Calculations on rhombohedral La3FeBi (R3m, #160) ((0001)-plane biaxial strain: +2%) with DFT (r2SCAN) yield an electronic density of states near the Fermi level (within about 0.2 eV) of 0.812 states/eV per atom, an energy difference ΔE with respect to the unstrained lattice of 7.772 meV atom⁻¹ and a mean in-plane normal stress in the tension-positive convention of 2.069 GPa. With DFT (r2SCAN), we obtain for cubic trivanadium silicide (-2% [110] uniaxial strain) an electronic density of states near the Fermi level (within about 0.2 eV) of 1.325 states/eV per atom, an energy difference ΔE with respect to the unstrained lattice of 0.731 meV atom⁻¹ and a tension-positive uniaxial stress of -2.568 GPa. Calculations on cubic RuIrGa2 (Fm-3m, #225) with WC yield an electronic density of states near the Fermi level (within about 0.2 eV) of 0.347 states/eV per atom. Calculations on hexagonal ordered Nb2Si0.5Ge0.5C (P-6m2, #187) with hybrid DFT (HSE06) yield an electronic density of states near the Fermi level (within about 0.2 eV) of 0.299 states/eV per atom. With DFT (r2SCAN), we obtain for cubic YCo4Ga (F-43m, #216) (-2% [001] uniaxial strain) an electronic density of states near the Fermi level (within about 0.2 eV) of 0.954 states/eV per atom, a spin polarization ratio near the Fermi energy of -45.27 %, a largest local magnetic moment (spin contribution) of 1.810 Bohr magnetons, an energy difference ΔE with respect to the unstrained lattice of -2.510 meV atom⁻¹ and a tension-positive uniaxial stress of 1.421 GPa. Measurements on unstrained YCo4Ga (alloy, P6/mmm) find an ordered moment of 1.6 μB (for Co, 2 K, powder neutron diffraction). Calculations on cubic Co8N (Fm-3m, #225) (under +1.5% shear between [001] and [110]) with DFT-PBEsol yield an electronic density of states near the Fermi level (within about 0.2 eV) of 1.116 states/eV per atom, a spin polarization ratio near the Fermi energy of -54.11 %, a largest local magnetic moment (spin contribution) of 1.915 Bohr magnetons, an energy difference ΔE with respect to the unstrained lattice of 0.910 meV atom⁻¹ and a shear stress τ of 1.976 GPa. Calculations on hcp metallic silver (P63/mmc, #194) with hybrid DFT (HSE06) yield an electronic density of states near the Fermi level (within about 0.2 eV) of 0.252 states/eV per atom and a mean Fermi speed of 14.53 10⁵ m/s. Calculations on orthorhombic Mn2B2Si (Cmmm, #65) (-2.4% biaxial strain parallel to (001), zero out-of-plane strain) with DFT (r2SCAN) yield an electronic density of states near the Fermi level (within about 0.2 eV) of 0.343 states/eV per atom, an energy difference ΔE with respect to the unstrained lattice of 24.92 meV atom⁻¹ and a mean in-plane normal stress in the tension-positive convention of -21.07 GPa. Calculations on tetragonal Mg2Pt4Zn2B (I4/mmm, #139) with DFT (r2SCAN) yield an electronic density of states near the Fermi level (within about 0.2 eV) of 0.280 states/eV per atom. With vdW-DF-cx+U+SOC, we obtain for orthorhombic PrIrPt (Imma, #74) an electronic density of states near the Fermi level (within about 0.2 eV) of 0.617 states/eV per atom, a largest local magnetic moment (spin contribution) of 1.904 Bohr magnetons and a maximum absolute m_orb over all atomic sites of 0.987 Bohr magnetons. Calculations on cubic MgY3C (Pm-3m, #221) with r2SCAN-L yield an electronic density of states near the Fermi level (within about 0.2 eV) of 1.284 states/eV per atom. With DFT (r2SCAN), we obtain for MgScSi2 (P4/mmm) an electronic density of states near the Fermi level (within about 0.2 eV) of 0.458 states/eV per atom, a mean Fermi speed of 6.620 10⁵ m/s, a direction-averaged Drude plasma frequency of 6.875 eV, a Drude plasma frequency for light polarized in the basal plane of 7.284 eV, a free-carrier plasma energy in the c direction of 5.974 eV and a (ρλ)_avg over directions of 9.190 10⁻¹⁶ Ω m². Calculations on V2AlC MAX phase (P63/mmc) (-1.5% biaxial strain in the (10-10) plane) with DFT (r2SCAN) yield an electronic density of states near the Fermi level (within about 0.2 eV) of 0.528 states/eV per atom, an energy difference ΔE with respect to the unstrained lattice of 6.757 meV atom⁻¹ and a mean in-plane normal stress in the tension-positive convention of -6.305 GPa. With optB86b-vdW+SOC, we obtain for L12 PtNi3 (Pm-3m) an electronic density of states near the Fermi level (within about 0.2 eV) of 1.704 states/eV per atom, a largest local magnetic moment (spin contribution) of 0.628 Bohr magnetons and a maximum absolute m_orb over all atomic sites of 0.099 Bohr magnetons. With MS0, we obtain for trigonal Pd3AgCu2 (P-3m1, #164) an electronic density of states near the Fermi level (within about 0.2 eV) of 0.500 states/eV per atom. With DFT (r2SCAN), we obtain for hexagonal Nb4Au3 (P6/mmm, #191) (keeping the Nb4Cu3 lattice) (remark: doubtful) an electronic density of states near the Fermi level (within about 0.2 eV) of 0.700 states/eV per atom.